{"compound": "chalcopyrite AlAgS2", "measured": "band gap = 3.13 eV (chalcopyrite)", "method": "DFT (PBE)", "computed E_gap [eV]": 1.97}
{"compound": "Sn3Cu2Au", "space_group": "P-3m1", "method": "LAK", "computed E_gap [eV]": 0.00}
{"compound": "In2TeS", "space_group": "R-3m", "method": "DFT (PBE)", "density of states within about 0.2 eV of the Fermi energy [states/eV per atom]": 0.518, "average Fermi velocity [10⁵ m/s]": 6.906}
{"compound": "NbS2Cl2", "space_group": "C2/m", "system": "-3.6% uniaxial strain along [001]", "measured": "unstrained NbS2Cl2 (C2/m): volume = 21.90 Å³/atom (diffraction)", "method": "MACE-MPA-0+D3(BJ) (machine-learned potential)", "cell volume per atom [Å³/atom]": 21.2}
{"compound": "AlNb6Sb", "space_group": "Pm-3", "method": "PET-MAD-S 1.6 (machine-learned potential)", "cell volume per atom [Å³/atom]": 18.1}
{"compound": "Zn4TeSe3", "space_group": "P-43m", "system": "at 4 GPa", "method": "HSE06@PBE", "computed E_gap [eV]": 2.06}
{"compound": "Zr3HfS8", "space_group": "P-42m", "system": "at 1.5 GPa", "method": "HSE06@PBE", "computed E_gap [eV]": 2.07}
{"compound": "Sn4S7Te", "space_group": "R3m", "system": "-1% biaxial strain in the (0001) plane", "method": "SevenNet-l3i5 (machine-learned potential)", "strain energy [meV atom⁻¹]": 1.035, "average in-plane stress (tensile positive) [GPa]": -0.650}
{"compound": "GaLuO3", "space_group": "Imm2", "method": "r²SCAN+D3(BJ)", "remark": "doubtful", "hole effective mass (harmonic mean over directions) [mₑ]": 1.499}
{"compound": "ZrHfSr2O6", "space_group": "P4/mmm", "method": "DFT (PBEsol)", "lowest zone-center optical phonon frequency (negative if imaginary) [cm-1]": -62.99, "mean electronic dielectric constant ε_∞": 4.535, "direction-averaged n(0)": 2.130, "linear birefringence (e-ray index minus o-ray index)": -0.001}
{"compound": "WSnO5", "space_group": "Pm", "method": "DFT (PBE)", "cell volume per atom [Å³/atom]": 14.0}
{"compound": "GaFe2P", "space_group": "P2_1", "system": "+4.5% biaxial strain in the (001) plane", "method": "DFT (PBEsol)", "cell parameter a [angstrom]": 4.707, "length of lattice vector b [angstrom]": 4.691, "unit cell dimension c [angstrom]": 4.349, "crystal density [g/cc]": 7.360, "average nearest-neighbor distance [angstrom]": 2.245, "min. Ga–1NN distance [angstrom]": 2.389}